First-principles data

According to r²SCAN, ordered LiBeP0.5As0.5 [P-6m2, no. 187] has an enthalpy of formation of -0.60 eV/atom.
At the r²SCAN level, CdAs2 (cadmium diarsenide) [Pna21, no. 33] shows a calculated density of 5.284 g/cm^3, a mean NN distance of 2.483 Å, a lattice parameter a of 10.36 Å, a lattice parameter b of 5.702 Å, a c of 5.580 Å and a mean bond length between the As site and its 2 nearest neighbours of 2.428 Å. Experiment gives CdAs2 (tetragonal, I4122) a density of 5.64 g/cm³.
According to PET-MAD-S 1.6 (machine-learned potential), HfAs [P4/nmm, no. 129] has a lowest optical-branch frequency at the BZ center (negative for an imaginary mode) of 67.47 cm⁻¹.
According to HSE, Ga2S2Te [I41md] has a calculated bandgap of 3.06 eV.
At the vdW-DF3-opt2 level, Sr2Ca4GeO8 [I4/mmm] shows an atomic volume of 14.9 Å3/atom.
At the GGA-PBEsol level, RbTlCuAuI4 [C2, no. 5] (+0.5% [100] uniaxial strain) (remark: without LO-TO splitting) shows a highest-frequency Γ mode without LO–TO splitting of 250 cm⁻¹.
According to HSE, Sc4PdNi2Cu [R-3m, no. 166] has an enthalpy of formation of -0.58 eV/atom.
At the optB88-vdW level, LiBaSrCuO4 [Pmmm, no. 47] shows an enthalpy of formation of -2.25 eV/atom.
At the GGA-PBEsol level, ZrNbAlC [P-3m1, no. 164] (remark: without LO-TO splitting) shows a highest-frequency Γ mode without LO–TO splitting of 627 cm⁻¹.
According to HISS, Ni5AuAg2 [Fmm2, no. 42] has an electronic density of states near the Fermi level (within about 0.4 eV) of 0.209 states/eV per atom, a spin polarisation in the vicinity of the Fermi level of 4.13 % and a highest spin moment of any atom of 1.019 μB.
According to HSE, MgIr2Ga [P4/mmm, no. 123] ((100)-plane biaxial strain: -1.5%) has an electronic density of states near the Fermi level (within about 0.2 eV) of 0.203 states/eV per atom, an average v_F of 11.37 10⁵ m/s, an energy relative to the unstrained structure of 8.631 meV per atom and a mean in-plane normal stress in the tension-positive convention of -6.769 GPa.
At the HSEsol level, ScZrAg4Ga2 [P-6m2, no. 187] shows a calculated bandgap of 0.00 eV.
At the GGA-PBEsol level, NaSrSb [F-43m, no. 216] shows a ν (Hill average) of 0.275, a speed of sound (longitudinal, polycrystalline) of 3.536 km s⁻¹, a polycrystalline transverse sound velocity of 1.970 km s⁻¹ and a Θ_D (elastic) of 197.5 K.
According to r²SCAN+SOC, Pb2MgSn2S5 [R-3m] has an enthalpy of formation of -0.67 eV/atom.
At the r²SCAN level, La2YMg [Pmmm, no. 47] shows an electronic density of states near the Fermi level (within about 0.2 eV) of 1.182 states/eV per atom, an average v_F of 2.545 10⁵ m/s, a ħω_p (directional average) of 3.126 eV and a (ρλ)_avg over directions of 17.83 10⁻¹⁶ Ω m².
At the rMS-RPBEl level, V2B [I4/mcm, no. 140] shows an electronic density of states near the Fermi level (within about 0.4 eV) of 0.580 states/eV per atom.
According to r²SCAN, RbK4AuP2 [R-3m, no. 166] has an atomic volume of 30.6 Å3/atom.
According to r²SCAN, ZnAlPSe [R3m, no. 160] ((0001)-plane biaxial strain: +1.6%) has a calculated bandgap of 2.46 eV.
At the M08-SO level, SrMgSeTe [R3m, no. 160] shows a calculated smallest valence-to-conduction band gap at the same k-point of 4.358 eV.
According to GGA-PBEsol, AlInGa2N2As2 [Pm] has a lowest optical-branch frequency at the BZ center (negative for an imaginary mode) of 70.57 cm⁻¹.
At the r²SCAN+D3(BJ)-ATM level, MgAg2GeSe4 [I-4, no. 82] shows an orientationally averaged effective hole mass (harmonic average) of 0.379 mₑ.
At the r²SCAN level, Cu2HgTe2 [Pmmn, no. 59] (remark: without LO-TO splitting) shows a highest-frequency Γ mode without LO–TO splitting of 156 cm⁻¹.
According to GGA-PBEsol, Lu3GeSe2 [Immm] (on the lattice of Sc3GeSe2) has a calculated bandgap of 0.00 eV.
At the PET-OMat-S (machine-learned potential) level, Nb2RuAg [P4/mmm, no. 123] shows a K_0 of 186 GPa.
At the GGA-PBEsol level, VFeIrPt [Pmmm] (remark: doubtful; without LO-TO splitting) shows a highest-frequency Γ mode without LO–TO splitting of 237 cm⁻¹.
According to r²SCAN+rVV10, Fe5Ga [Cmmm] (-0.8% biaxial strain in the (001) plane) has an electronic density of states near the Fermi level (within about 0.2 eV) of 0.526 states/eV per atom, a spin polarisation in the vicinity of the Fermi level of -33.56 % and a highest spin moment of any atom of 2.810 μB.
At the GGA-PBEsol level, ordered AlP0.6As0.4 [R3m, no. 160] ((0001)-plane biaxial strain: +1.2%) shows an energy relative to the unstrained structure of 3.220 meV per atom and a mean in-plane normal stress in the tension-positive convention of 2.030 GPa.
At the r²SCAN level, In2S2Te [I41md, no. 109] shows an atomic volume of 32.2 Å3/atom.
According to GGA-PBEsol, L12 VPd3 has a lowest optical-branch frequency at the BZ center (negative for an imaginary mode) of 142.3 cm⁻¹.
At the r²SCAN level, ordered In0.2Ga0.8N [I-4m2, no. 119] (remark: doubtful) shows an orientationally averaged effective hole mass (harmonic average) of 0.341 mₑ.
According to WC, ε-FeSi-type nickel monosilicide has an atomic volume of 11.2 Å3/atom. When NiSi (Pnma) is measured, the volume is 12.09 Å³/atom (diffraction).
At the r²SCAN+D3(BJ) level, Zr2VS2Se4 [P3m1, no. 156] shows a calculated density of 4.949 g/cm^3, a mean NN distance of 2.573 Å, a lattice parameter a of 3.650 Å, a c of 17.84 Å and a mean bond length between the V site and its 6 nearest neighbours of 2.499 Å.